Y2Ag5Al [R-3m] / PET-OMat-S (machine-learned potential) / V/N: 20.4 Å^3/atom
RuCo2NiSi8 [C2/m, #12], external pressure of 12 GPa / PBEsol / V/N: 12.5 Å^3/atom
CdZnTe2 [P3m1, #156], (0001) in-plane biaxial strain of +3% / bond-order (force field) / V/N: 31.9 Å^3/atom
SnSi3 [Fmm2, #42], (010) in-plane biaxial strain of +0.75% / PBEsol / V/N: 24.7 Å^3/atom
B2NP [Amm2, #38], external pressure of 2 GPa / r2SCAN+D4 / V/N: 11.9 Å^3/atom
Ti2CN [P4/mmm, #123], external pressure of 4 GPa / GFN1-xTB (tight binding) / V/N: 9.4 Å^3/atom
Li3N [P6/mmm, #191], uniaxial [0001] strain of -1% / r²SCAN / V/N: 11.0 Å^3/atom; vs experimental value: unstrained Li3N (P6/mmm): volume 11.36 Å³/atom (diffraction)
GaSbTe3 [Cc, #9] / PBE / V/N: 36.0 Å^3/atom
Ni3AgCuIn [P-6m2, #187] / PET-OMat-S (machine-learned potential) / V/N: 13.9 Å^3/atom
Cd2SeTe [C222, #21], P-4m2 ordering / PBE+D3 / V/N: 31.8 Å^3/atom
TiVO4 [Pc, #7] / PET-OMat-S (machine-learned potential) / V/N: 10.5 Å^3/atom
Zr5C2O3 [R-3m] / PBEsol / V/N: 12.2 Å^3/atom